* LaRuSi3 in I4mm: LDA calculated bandgap energy 0.00 eV [expt.: band gap 0 eV (a metal, no gap)]
* zinc-blende BeSe: r2SCAN m_e* 0.35 m0
* otavite (CdCO₃) in R-3c: PBE hole eff. mass (directional harmonic avg.) 1.750 m0
* tetragonal ScAlN₂ in P4/mmm, uniaxial strain ∥ [110]: -1%: CHGNet 0.3.0 (machine-learned potential) strain energy 0.543 meV/atom, σ_uniaxial (tensile > 0) -1.851 GPa